First-principles data

HfTiO4 [P2_12_12] by DFT (r2SCAN) => ΔE_f -3.52 eV per atom; vs expt.: HfTiO4 (orthorhombic alpha-PbO2 type, disordered, Pbcn): formation enthalpy -2034 kJ/mol (powder, 298 K, oxide-melt solution calorimetry with tabulated oxide enthalpies)
Zn2GeSiN4 [I-4] by DFT (r2SCAN) => phonon cut-off frequency ν_max 936 1/cm, highest zone-centre LO frequency 936 1/cm, average phonon frequency ⟨ω⟩ 459 1/cm, Θ_D from the first moment of the phonon DOS 881 K, width of the largest phonon bandgap 83 1/cm, zero-point vibrational energy 85.4 meV/atom
ZrFeIrAl [F-43m], at T = 300 K by DFT (r2SCAN) => κ_L 15 W/(m·K), κ_L (isotopically pure) 16 W/(m·K), phonon thermal conductivity κ_ph in grains of size 100 nm 9.1 W/(m·K), phononic thermal diffusivity 6.0 mm²/s, ρc_v 2.55 MJ/(m³ K), heat-capacity-weighted anharmonic phonon linewidth as a percentage of frequency 0.44
ScPtBi [F-43m], at 300 K by DFT (r2SCAN) => cubic anharmonic force as a percentage of the harmonic force at classical thermal displacements 17, 4ph percentage of the scattering rate of heat-carrying modes 8, percentage contribution of tunneling to thermal conductivity 0.00
AgIn2AsTe2 [I-4m2], n-type conduction by r2SCAN + spin-orbit coupling (remark: The undoped crystal's own electrons and holes change the coefficient by 10 μV/K or more up to 10¹⁸ per cm³ at 600 K and up to 10¹⁹ at 900 K, and the second set's often at heavier doping and lower temperature too. Those values hang on the gap, and on giving electrons and holes the same relaxation time. r2SCAN usually makes a gap too narrow. HSE06 gives these bands a gap of 0.34 eV) => thermoelectric power at 900 K and a carrier density of 1e+18 cm⁻³ -75 μV K⁻¹, thermoelectric power at 900 K and a carrier density of 1e+19 cm⁻³ -107 μV K⁻¹
CdInPS [R3m] by hybrid DFT (HSE06) => electronic dielectric constant 6.95, optical index n 2.64, birefringence δ 0.072, normal-incidence reflectivity from ε_∞ 0.202, clamped-ion polarisability 16.1 Å³ per formula unit
MgH2P2O6·4H2O [P-1] by r2SCAN+rVV10 and r2SCAN => Fröhlich α (electrons) 2.92, polaron binding energy for electrons 255 meV, polaronic electron mass 1.8 m_0, hole Fröhlich coupling constant 6.20, mean energy of the longitudinal polar phonons 84 meV
CrSbSe4 [C2/m], at 600 K by r2SCAN+rVV10 => median mean free path of heat-carrying phonons 35 nm, median group velocity of heat-carrying phonons 2.4 km s⁻¹, median heat-carrier lifetime 13 ps
Hg2Cd3SeS4 [I-4m2] by r2SCAN+rVV10 => phonon cut-off frequency ν_max 296 1/cm, highest zone-centre LO frequency 288 1/cm
Sr2CaV2O8 [R-3m], holes in the valence band by r2SCAN + spin-orbit coupling => maximum power factor divided by relaxation time at room temperature 28 ×10¹⁰ W/(m K² s), maximum power factor divided by relaxation time at 600 K 40 ×10¹⁰ W/(m K² s), maximum power factor divided by relaxation time at 900 K 41 ×10¹⁰ W/(m K² s)
CsCl-type VFe by DFT (r2SCAN) => pressure coefficient of the highest-frequency mode 3.2 cm-1/GPa, mode gamma of the highest-energy phonon 1.76, min. Grüneisen γ (modes ≥ 50 cm-1) 1.76, bulk modulus B 111 GPa; vs expt.: bulk modulus 176 GPa (ultrasonic pulse-echo)
KTb2CuS4 [Cmcm], at T = 300 K by DFT (r2SCAN) => median mean free path of heat-carrying phonons 34 nm, median group velocity of heat-carrying phonons 2.2 km s⁻¹, median heat-carrier lifetime 16 ps